DFT results

C14H8Se2 (space group P21/c, #14) by r²SCAN+D3(BJ) → volume 11.5 Å³/atom; vs measured: volume 12.07 Å³/atom (298 K, diffraction)